DFT results

PET-OMat-S (machine-learned potential) run on BeGePAs (space group I2_12_12_1, orthorhombic) (remark: without LO-TO splitting) finished: top zone-centre optical mode = 566 1/cm
HSE run on K3P (space group P6/mmm) (remark: doubtful: it includes the strain energy of another functional's geometry) finished: E_f = -0.2 eV atom⁻¹
PET-OMat-S (machine-learned potential) run on Ir-Rh-Zn compound Ir2RhZn (space group Pmm2, orthorhombic) (remark: without LO-TO splitting) finished: top zone-centre optical mode = 209 1/cm
mTASK run on lanthanum zinc aluminum silicide La3ZnAl3Si2 (space group P-62m, hexagonal) finished: average DOS within approximately ±0.2 eV of the Fermi level = 0.297 states/eV per atom
GGA-PBEsol run on Mg-Ta-Cu compound MgTaCu4 (space group F-43m, cubic) finished: calculated energy band gap = 0.0 eV
GGA-PBEsol run on Nb-Ni compound NbNi2 (space group Immm, orthorhombic) finished: polycrystalline shear wave velocity = 2.720 km/s, Debye temperature derived from elastic moduli = 391.5 K
r²SCAN run on Ti4AlSiN2 (space group P-6m2, hexagonal) finished: E_f = -1.3 eV atom⁻¹
HSE run on Cs2K2OAt2 (space group I4/mmm, tetragonal), constrained to the Cs2Rb2OAt2 lattice (remark: without LO-TO splitting) finished: top zone-centre optical mode = 282 1/cm
optB88-vdW run on niobium telluride Nb2Te (space group P4/nmm, tetragonal) finished: volume per atom = 23 A^3/atom
HSE run on monoclinic BaCO3, external pressure of 12 GPa finished: calculated energy band gap = 6.6 eV
r²SCAN run on silver mercury indium sulfide AgHg2InS4 (space group I-42m, tetragonal) (remark: without LO-TO splitting) finished: top zone-centre optical mode = 306 1/cm
PBEsol+D3(BJ) run on Cs-Rb-Bi compound CsRb2Bi (space group Fm-3m, cubic) finished: frequency of the lowest Γ-point optical mode (negative values denote imaginary frequencies) = 47.12 1/cm
vdW-DF3-opt2 run on ordered Sn0.25Ge0.5Si0.25O2 (space group P2/m, monoclinic) finished: electron effective mass m* = 0.24 m₀
r²SCAN run on Cu2CdSnTeS3 (space group Cm, monoclinic) finished: average distance from Te to its 4 nearest neighbors = 2.672 Å, average distance from S to its 4 nearest neighbors = 2.419 Å
PET-OMAD-S (machine-learned potential) run on Ba-Pt compound Ba2Pt (space group R-3m, rhombohedral) finished: volume per atom = 43 A^3/atom
r²SCAN run on VMoP2 (space group Imm2) finished: volume per atom = 14 A^3/atom
r²SCAN run on CaPtCuSi2 (space group I-4m2) finished: frequency of the lowest Γ-point optical mode (negative values denote imaginary frequencies) = 95.90 1/cm
GGA-PBEsol run on Ta-Mn-Rh compound TaMnRh2 (space group P4/mmm, tetragonal) finished: frequency of the lowest Γ-point optical mode (negative values denote imaginary frequencies) = 144.6 1/cm
r²SCAN run on yttrium silver sulfide YAgS2 (space group P-42_1m, tetragonal), constrained to the YAgSe2 lattice finished: average distance from each atom to its closest neighbor = 2.706 Å, average S-site bond length (5 nearest neighbors) = 2.789 Å
r2SCANh run on Li4SrBi2 (space group R-3m) finished: calculated energy band gap = 1.3 eV
HSE run on GaSb2BP4 (space group Pm, monoclinic) finished: calculated energy band gap = 1.4 eV
HSE run on Ta-Pd-Au compound Ta4Pd5Au (space group Cmmm, orthorhombic) (remark: without LO-TO splitting) finished: top zone-centre optical mode = 202 1/cm
GGA-PBEsol run on TaRhIr2 (space group P4/mmm) finished: intrinsic resistivity at 300 K = 8 uOhm cm
GGA-PBEsol run on TaPO5 (space group P4/nmm, tetragonal), external pressure of 20 GPa finished: static dielectric constant = 14
LDA run on SC16 GaAs, +3% strain applied along the [001] axis finished: elastic strain energy = 6.152 meV/atom, uniaxial stress (+ tensile, − compressive) = 3.265 GPa
GGA-PBEsol run on ordered Cd0.5Hg0.5Se0.25Te0.75 (space group P3m1, trigonal) finished: bulk modulus B0 = 43 GPa
GGA-PBEsol run on La3In2Ga (space group P-3m1) finished: average DOS within approximately ±0.2 eV of the Fermi level = 0.626 states/eV per atom
GGA-PBEsol run on CsKWO2F4 (space group Cm, monoclinic), +1.5% equibiaxial strain in (001) finished: frequency of the lowest Γ-point optical mode (negative values denote imaginary frequencies) = 28.84 1/cm, ε∞ (isotropic average) = 2.510, directionally averaged long-wavelength refractive index = 1.584
LDA run on hafnium molybdenum germanide HfMoGe4 (space group C2/m, monoclinic) finished: average DOS within approximately ±0.2 eV of the Fermi level = 0.298 states/eV per atom
r²SCAN run on NiIn2 (space group Fm-3m), on the lattice of AuIn2 finished: average distance from each atom to its closest neighbor = 2.847 Å, average Ni-site bond length (8 nearest neighbors) = 2.847 Å
PET-MAD-S 1.6 (machine-learned potential) run on Al2O3 (space group Pnnm) finished: volume per atom = 13 A^3/atom; vs lab value: Al2O3 (R-3c): volume 8.47 Å³/atom (diffraction)
r²SCAN run on BaInSi2Ge (space group Imm2), on the lattice of BaInGa2Ge finished: average distance from each atom to its closest neighbor = 2.842 Å, mean first-shell distance at the Si site = 2.702 Å